formula, space group, system, theory, remark, result, measured
tetragonal Na2HI, P4/mmm, external pressure of 1 GPa, DFT-PBEsol, -, average electron effective mass 0.47 m0, -
monoclinic YScAl4N6 (yttrium scandium aluminum nitride), Cm, -, DFT-r2SCAN, -, average electron effective mass 0.78 m0, -
rock-salt LaAs, -, "+4.5% (001) biaxial strain, out-of-plane dimension fixed", SevenNet-l3i5 (machine-learned potential), -, "elastic strain energy 54.15 meV per atom; average in-plane normal stress (+ tensile, − compressive) 5.792 GPa", -
orthorhombic WMo3S6Te2, Imm2, -, optB86b-vdW, -, average electron effective mass 0.53 m0, -
Zn4SnSiO8, F-43m, +1.2% shear strain between [110] and [001], HSEsol, -, theoretical minimum direct energy gap 3.215 eV, -
WTe2 (tungsten telluride), -, "two-dimensional structure, uniaxial strain εyy = +2%, y in-plane and ⊥ shortest lattice vector", DFT-PBE, -, lattice constant a 3.464 Å; lattice parameter b 6.438 Å; average distance from each atom to its closest neighbor 2.755 Å; thickness excluding van der Waals radii 4.164 Å; shortest Te nearest-neighbour distance 2.711 Å; distance from Te to its farthest first-shell neighbor 2.869 Å, -
rhombohedral Hf3Si3N8, R3, +1% axial strain in the [1-100] direction, DFT-PBEsol, -, average volume per atom 12 Å3/atom, -
rock-salt HfN, Fm-3m, -, DFT-PBE, -, density of states within about 0.2 eV of the Fermi energy 0.310 states/eV per atom; average Fermi velocity 10.81 10⁵ m/s; GH 157.5 GPa; Hill-averaged Young's modulus 395.3 GPa; stiffness matrix element C11 585.3 GPa; stiffness matrix element C12 110.2 GPa, "shear modulus 202 GPa (cubic), Young's modulus 498 GPa (rock salt, orientation average from single-crystal elastic constants), C11 679 GPa (295 K, neutron scattering), C12 119 GPa (295 K, neutron scattering)"
Ti4S2Se3Te3, P3m1, on the lattice of Mo4S2Se3Te3, r2SCAN+rVV10+SOC, -, density of states within about 0.4 eV of the Fermi energy 0.653 states/eV per atom, -
rhombohedral InCu3O2 (indium copper oxide), R-3m, (0001) plane strained biaxially by +2.4%, CHGNet 0.3.0 (machine-learned potential), without LO-TO splitting, highest-frequency Γ mode without LO–TO splitting 525 cm-1, -
Re4S2Se3Te3, P3m1, -, optB88-vdW, -, theoretical energy band gap 0.0 eV, -
monoclinic intermetallic AgCu5Sn2, Pm, (010) plane strained biaxially by +1%, DFT-PBEsol, -, distance from Ag to its farthest first-shell neighbor 2.987 Å; lattice strain perpendicular to the (010) planes -1.108 %, -
SmSbTe, P4/nmm, +3% biaxial strain in the (110) plane, MACE-MPA-0 (machine-learned potential), -, average volume per atom 31 Å3/atom, -
monoclinic TiSi3O8, P2/m, -, r2SCAN0, -, theoretical minimum direct energy gap 3.869 eV, -
trigonal Al3PAs2, P3m1, (0001) plane strained biaxially by +2.4%, DFT-PBEsol, -, average volume per atom 23 Å3/atom, -
wurtzite GaN, P63mc, -1.5% biaxial strain in the (0001) plane, GW (G0W0 from PBE), -, theoretical energy band gap 2.9 eV, "unstrained GaN (wurtzite, P63mc): band gap 3.5 eV"